Task: estimate the r²SCAN+U result for Li3MnCl5 (space group P2/m, no. 10) (remark: the magnetic order is undecided).
Answer: magnetic moment 0.56 μB/atom

Task: estimate the r²SCAN+rVV10 result for RbPbBrCl2 (space group P4/mbm, no. 127).
Answer: density 4.27 g/cm³, energy above competing phases 41 meV/atom and cohesive energy 3.27 eV/atom

Q: What does r2SCAN give for SrPtO3 (space group Cmcm, no. 63)?
A: The energy to give off O2 is 2.17 eV per molecule and the mass that the first step gives off as O2 is 2.1 %.

Task: estimate the r2SCAN result for LiBe2(BO3)F2 (space group P21, no. 4).
Answer: density 2.21 g/cm³, energy above competing phases 57 meV/atom and cohesive energy 5.84 eV/atom

Q: What does r²SCAN+U give for Li3Co2(PO4)(P2O7) (space group P1, no. 1)?
A: The formation energy is -2.31 eV/atom.

Task: estimate the r²SCAN+rVV10 result for CsCdI3 (space group R-3m).
Answer: mass that the first step gives off as I 20.3 %

Task: estimate the PBEsol result for RuReO4 (space group P2/c, no. 13).
Answer: density 9.54 g/cm³ and states at Fermi level 0.65 per eV per atom

Task: estimate the r2SCAN result for HgZrAs2O6 (space group R-3, no. 148).
Answer: magnetic moment 0.00 μB/atom

Task: estimate the r²SCAN+U result for Ni2Co3O8 (space group R-3m, no. 166).
Answer: largest atomic moment 1.67 μB, magnetisation 0.09 T and lead of parallel spins over the best other order -57 meV per magnetic atom

Task: estimate the PBEsol result for silver(I) iodate (AgIO3) (space group P212121, no. 19).
Answer: theoretical least direct gap 2.31 eV
Experiment gives AgIO3 (Pca21) a band gap of 3.4 eV (approximate value).

Q: What does r²SCAN+rVV10 give for CdSb2O6 (space group P-31m, no. 162)?
A: The shear modulus is 57 GPa and the Young's modulus is 149 GPa.

Task: estimate the r²SCAN+U result for AuMoF8 (space group I-4m2, no. 119).
Answer: magnetic moment 0.00 μB/atom

Q: What does PBE give for anti-K2NiF4-type Sr4P2O?
A: The volume is 26.6 Å³/atom.

Q: What does r2SCAN give for Ti3TaC4 (space group C2/m, no. 12)?
A: The magnetic moment is 0.00 μB/atom.

Task: estimate the r²SCAN+D4 result for NbI3Br (space group C2/m, no. 12).
Answer: magnetic moment 0.00 μB/atom

Q: What does PET-MAD, by heating in classical dynamics give for NbMo3O11 (space group Cm, no. 8) (temperature: 1200)?
A: The temperature of its mean structure's first change of symmetry in dynamics under a universal potential is 562 K.

Task: estimate the r2SCAN result for MnIr4 (space group I4/m, no. 87).
Answer: formation energy -0.19 eV/atom

Task: estimate the r2SCAN result for YRh3B2 (space group P6/mmm, no. 191).
Answer: density 8.87 g/cm³, energy above competing phases 2 meV/atom, cohesive energy 6.24 eV/atom and states at Fermi level 0.36 per eV per atom

Q: What does r²SCAN+rVV10 give for Ac2ThTe4 (space group I-42d, no. 122)?
A: The magnetic moment is 0.00 μB/atom.

Task: estimate the HSE06 result for CaMg9O10 (space group Cmmm).
Answer: theoretical least direct gap 5.93 eV

Q: What does HSE06 give for Ra2LaPaO6 (space group Fm-3m, no. 225)?
A: The volume is 18.7 Å³/atom.

Q: What does r2SCAN give for PaNiSi (space group P63/mmc, no. 194)?
A: The density is 9.95 g/cm³, the cohesive energy is 5.94 eV/atom and the states at Fermi level is 0.925 per eV per atom.

Q: What does PBE give for Mg5As2O10 (space group P-1, no. 2)?
A: The volume is 11.1 Å³/atom.

Q: What does DD-RSH-CAM with spin-orbit coupling give for KTl2BSe3 (space group P21/m)?
A: The theoretical excess of the least direct gap over the band gap by DD-RSH-CAM is 0.00 eV.

Task: estimate the r²SCAN+rVV10 result for Cs3AgCl4 (space group C2, no. 5).
Answer: magnetic moment 0.00 μB/atom

Task: estimate the HSE06 result for ordered KI0.5Cl0.5 (space group P4/mmm, no. 123).
Answer: theoretical least direct gap 4.47 eV

Task: estimate the r2SCAN result for LiInSe2 (space group C222) (no spin).
Answer: density 4.44 g/cm³ and cohesive energy 3.31 eV/atom
Measurements on LiInSe2 (orthorhombic, Pna21) find a density of 4.47 g/cm³.

Task: estimate the r2SCAN result for V2Ni3Si (space group P63/mmc, no. 194).
Answer: magnetic moment 0.65 μB/atom

Q: What does HSE06 with 15% exact exchange give for half-Heusler TaIrSn (share: 15)?
A: The band gap by HSE06 with 15% exact exchange is 1.33 eV.
In the lab, it shows an optical gap of 2.4 eV (diffuse reflectance).

Q: What does r2SCAN give for FeGa2Ge (space group P42/mnm, no. 136)?
A: The formation energy is 0.04 eV/atom.

Q: What does r²SCAN+rVV10 give for RbNaCu2O4 (space group Pmmn, no. 59)?
A: The shear modulus is 19 GPa and the Young's modulus is 51 GPa.

Task: estimate the r2SCAN result for RbCdIn2P3 (space group P42/mmc).
Answer: formation energy -0.38 eV/atom